Relaxed structures from a DFT study of AlP (F-43m) with Si on 1.56% of the P sites (3.8×10²⁰ cm⁻³); periodic array of neutral dopants, at the undoped r2SCAN lattice

They can include metastable forms, forms that only their symmetry keeps from distorting, and reference structures, such as a clean host or a free molecule. Many lattices were held, and may come from another functional.

A doped cell (64 Al, 63 P and 1 Si atoms, net moment 1 μB), relaxed in r2SCAN on the undoped crystal's lattice:
128
Lattice="0 10.9567 10.9567 10.9567 0 10.9567 10.9567 10.9567 0" pbc="T T T"
Al 0.001 0.001 0.002
Al 2.739 2.739 0.002
Al 5.478 5.478 0
Al 8.218 8.218 0
P 1.37 1.37 1.371
P 4.109 4.109 1.371
P 6.848 6.848 1.37
P 9.587 9.587 1.371
Al 2.739 0 2.74
Al 0 2.739 2.74
Al 5.478 2.74 2.739
Al 2.74 5.478 2.739
Al 8.218 5.478 2.739
Al 5.478 8.218 2.739
Al 10.955 8.218 2.739
Al 8.218 10.955 2.739
P 4.109 1.37 4.109
P 1.37 4.109 4.109
P 6.847 4.109 4.108
P 4.109 6.847 4.108
P 9.587 6.849 4.108
P 6.849 9.587 4.108
P 12.326 9.587 4.109
P 9.587 12.326 4.109
Al 5.477 0 5.479
Al 2.739 2.739 5.478
Al 8.216 2.739 5.479
Al 0 5.477 5.479
Al 5.478 5.478 5.477
Al 10.957 5.48 5.479
Al 2.739 8.216 5.479
Al 8.218 8.218 5.477
Al 13.696 8.218 5.479
Al 5.48 10.957 5.479
Al 10.957 10.957 5.478
Al 8.218 13.696 5.479
P 6.846 1.37 6.848
P 4.109 4.109 6.848
P 9.571 4.125 6.846
P 1.37 6.846 6.848
P 6.848 6.848 6.845
P 12.326 6.85 6.848
P 4.125 9.571 6.846
P 9.587 9.587 6.848
P 15.066 9.587 6.848
P 6.85 12.326 6.848
P 12.326 12.326 6.848
P 9.587 15.066 6.848
Al 8.216 0.001 8.217
Al 5.477 2.739 8.217
Al 10.926 2.77 8.248
Al 2.739 5.477 8.217
Al 8.21 5.486 8.22
Al 13.695 5.48 8.217
Al 0.001 8.216 8.217
Al 5.486 8.21 8.22
Al 10.957 8.218 8.217
Al 16.435 8.218 8.219
Al 2.77 10.926 8.248
Al 8.218 10.957 8.217
Al 13.696 10.957 8.218
Al 5.48 13.695 8.217
Al 10.957 13.696 8.218
Al 8.218 16.435 8.219
P 9.571 1.368 9.603
P 6.846 4.109 9.588
P 12.328 4.125 9.603
P 4.109 6.846 9.588
P 9.587 6.85 9.588
P 15.066 6.849 9.587
P 1.368 9.571 9.603
P 6.85 9.587 9.588
P 12.327 9.587 9.587
P 17.804 9.587 9.587
P 4.125 12.328 9.603
P 9.587 12.327 9.587
P 15.066 12.326 9.587
P 6.849 15.066 9.587
P 12.326 15.066 9.587
P 9.587 17.804 9.587
Al 5.478 5.478 10.957
Al 10.955 5.486 10.965
Al 8.218 8.218 10.957
Al 13.697 8.218 10.956
Al 5.486 10.955 10.965
Al 10.957 10.957 10.956
Al 16.435 10.955 10.956
Al 8.218 13.697 10.956
Al 13.696 13.696 10.956
Al 19.166 13.698 10.965
Al 10.955 16.435 10.956
Al 13.698 19.166 10.965
P 9.587 4.109 12.328
P 6.848 6.848 12.326
P 12.329 6.848 12.326
P 4.109 9.587 12.328
P 9.587 9.587 12.325
P 15.066 9.587 12.325
P 6.848 12.329 12.326
P 12.326 12.326 12.325
P 17.805 12.323 12.326
P 9.587 15.066 12.325
P 15.066 15.066 12.325
P 12.323 17.805 12.326
Al 8.218 5.478 13.696
Al 5.478 8.218 13.696
Al 10.955 8.21 13.688
Al 8.21 10.955 13.688
Al 13.695 10.957 13.694
Al 10.957 13.695 13.694
Al 16.443 13.698 13.688
Al 13.698 16.443 13.688
P 12.328 9.571 15.049
P 9.571 12.328 15.049
P 15.082 12.324 15.049
P 12.324 15.082 15.049
P 9.587 6.846 15.065
P 6.846 9.587 15.065
P 17.806 15.066 15.065
P 15.066 17.806 15.065
Al 10.926 10.926 16.405
Al 13.726 13.726 16.405
Al 16.443 16.443 16.433
Al 19.166 19.166 16.433
P 9.571 9.571 17.807
Si 12.326 12.326 17.805
P 15.082 15.082 17.807
P 17.805 17.805 17.808

A doped cell (64 Al, 63 P and 1 Si atoms, net moment 1 μB), relaxed in r2SCAN on the undoped crystal's lattice:
128
Lattice="0 10.9567 10.9567 10.9567 0 10.9567 10.9567 10.9567 0" pbc="T T T"
Al 2.742 2.742 0
Al 5.48 5.48 0.001
P 1.372 1.372 1.368
P 4.111 4.111 1.37
P 6.853 6.853 1.364
P 9.595 9.595 1.359
Al 2.74 0.002 2.738
Al 0.002 2.74 2.738
Al 5.479 2.742 2.738
Al 2.742 5.479 2.738
Al 8.216 5.48 2.737
Al 5.48 8.216 2.737
Al 10.956 8.223 2.735
Al 8.223 10.956 2.735
P 4.11 1.371 4.108
P 1.371 4.11 4.108
P 6.848 4.111 4.106
P 4.111 6.848 4.106
P 9.586 6.855 4.103
P 6.855 9.586 4.103
P 12.326 9.588 4.108
P 9.588 12.326 4.108
Al 5.479 0.002 5.478
Al 2.74 2.74 5.478
Al 8.217 2.742 5.476
Al 0.002 5.479 5.478
Al 5.479 5.479 5.476
Al 10.942 5.491 5.488
Al 2.742 8.217 5.476
Al 8.217 8.217 5.479
Al 13.693 8.221 5.481
Al 5.491 10.942 5.488
Al 10.957 10.957 5.479
Al 8.221 13.693 5.481
P 6.85 1.372 6.845
P 4.11 4.11 6.847
P 9.556 4.141 6.847
P 1.372 6.85 6.845
P 6.847 6.847 6.845
P 4.141 9.556 6.847
P 9.587 9.587 6.848
P 15.066 9.588 6.848
P 12.326 12.326 6.848
P 9.588 15.066 6.848
P 12.323 6.853 6.851
P 6.853 12.323 6.851
Al 5.479 2.74 8.216
Al 10.942 2.819 8.232
Al 2.74 5.479 8.216
Al 8.202 5.492 8.221
Al 13.687 5.491 8.232
Al 5.492 8.202 8.221
Al 10.952 8.218 8.223
Al 16.44 8.223 8.219
Al 2.819 10.942 8.232
Al 8.218 10.952 8.223
Al 13.696 10.957 8.218
Al 5.491 13.687 8.232
Al 10.957 13.696 8.218
Al 8.223 16.44 8.219
P 9.587 1.383 9.587
P 6.842 4.11 9.591
P 12.327 4.141 9.619
P 4.11 6.842 9.591
P 9.582 6.85 9.592
P 15.072 6.855 9.588
P 1.383 9.587 9.587
P 6.85 9.582 9.592
P 12.326 9.587 9.587
P 17.815 9.595 9.579
P 4.141 12.327 9.619
P 9.587 12.326 9.587
P 15.066 12.326 9.586
P 6.855 15.072 9.588
P 12.326 15.066 9.586
P 9.595 17.815 9.579
Al 10.953 5.492 10.973
Al 8.214 8.214 10.961
Al 13.695 8.217 10.957
Al 5.492 10.953 10.973
Al 10.952 10.952 10.956
Al 16.44 10.956 10.951
Al 8.217 13.695 10.957
Al 13.693 13.693 10.954
Al 19.171 13.7 10.96
Al 10.956 16.44 10.951
Al 16.43 16.43 10.963
Al 13.7 19.171 10.96
P 9.583 4.11 12.333
P 6.842 6.842 12.332
P 12.33 6.847 12.327
P 4.11 9.583 12.333
P 9.582 9.582 12.325
P 15.072 9.586 12.319
P 6.847 12.33 12.327
P 12.323 12.323 12.321
P 17.803 12.325 12.328
P 9.586 15.072 12.319
P 15.058 15.058 12.335
P 12.325 17.803 12.328
Al 10.953 8.202 13.682
Al 13.687 10.942 13.683
Al 8.202 10.953 13.682
Al 10.942 13.687 13.683
Al 16.433 13.69 13.698
Al 13.69 16.433 13.698
Al 19.168 16.43 13.701
Al 16.43 19.168 13.701
P 12.327 9.556 15.033
P 9.556 12.327 15.033
P 9.583 6.842 15.065
P 6.842 9.583 15.065
P 15.063 12.301 15.068
P 12.301 15.063 15.068
P 17.796 15.058 15.073
P 15.058 17.796 15.073
Al 10.942 10.942 16.356
Al 13.745 13.745 16.386
Al 16.433 16.433 16.441
Al 19.171 19.171 16.431
P 9.587 9.587 17.791
P 15.063 15.063 17.83
P 17.803 17.803 17.806
Si 12.272 12.272 17.859
Al 10.967 8.232 19.164
Al 8.232 10.967 19.164
Al 10.967 10.967 21.899
Al 19.18 19.18 21.908
